Computed values

PW91 run on WSSe, 2D form, +1.6% biaxial strain in its plane finished: directionally averaged hole effective mass (harmonic mean) = 2.275 mₑ
GGA-PBE run on orthorhombic NaCuGaS₃ [#44] finished: V/N = 18.7 Å³ per atom
r2SCAN+rVV10 run on tetragonal MgSnO₂ [#99] finished: V/N = 17.3 Å³ per atom
r²SCAN run on Ru4IrNi3 [Fmm2] finished: density of electronic states g(E) within roughly 0.2 eV on either side of the Fermi level = 1.178 states/eV per atom
GFN1-xTB (tight binding) run on Pd [Fm-3m] finished: Voigt–Reuss–Hill shear modulus = 12.65 GPa, modulus of elasticity (Hill average) = 36.92 GPa, elastic constant C11 = 154.9 GPa, elastic constant C12 = 147.1 GPa, elastic constant C44 = 26.31 GPa, Poisson's ratio (Hill) = 0.459 [experimental value: shear modulus 48.1 GPa (293 K), Young's modulus 123 GPa (polycrystal, conventional grain size), C11 234.1 GPa, C12 176.1 GPa (fcc, 0 K), C44 71.7 GPa (at room temperature, on a single crystal), Poisson's ratio 0.39 (polycrystal, 295 K)]
HSE06@PBE run on monoclinic HfPtS₄ [#10] finished: theoretical VBM–CBM gap = 1.34 eV
PBE+D3(BJ) run on monoclinic Mo₃ReS₇Te [#8], +2.25% biaxial strain in the (100) plane, other dimensions held finished: density of electronic states g(E) within roughly 0.4 eV on either side of the Fermi level = 0.256 states/eV per atom, energy difference ΔE with respect to the unstrained lattice = 11.80 meV/atom, mean biaxial stress (tension positive) = 4.505 GPa
PET-OMat-S (machine-learned potential) run on hexagonal BaLi₂ [#191] finished: incompressibility = 9 GPa
RPBE+D3 run on monoclinic Zn₂Ge₂Se₃Te₃ [#8] (remark: doubtful: it includes the strain energy of another functional's geometry) finished: enthalpy of formation = -0.15 eV per atom
GGA-PBE run on tetragonal HfTi₄N₅ [#87], -2.4% uniaxial strain along [100], other dimensions held finished: density of electronic states g(E) within roughly 0.2 eV on either side of the Fermi level = 0.412 states/eV per atom, energy difference ΔE with respect to the unstrained lattice = 10.59 meV/atom, σ_uniaxial (tensile > 0) = -14.53 GPa
GGA-PBE run on NbMnB2 [Amm2], spins alternating (001) planes finished: theoretical VBM–CBM gap = 0.00 eV
PBE+D3(BJ) run on trigonal GaAlN₂ [#156] finished: V/N = 11.0 Å³ per atom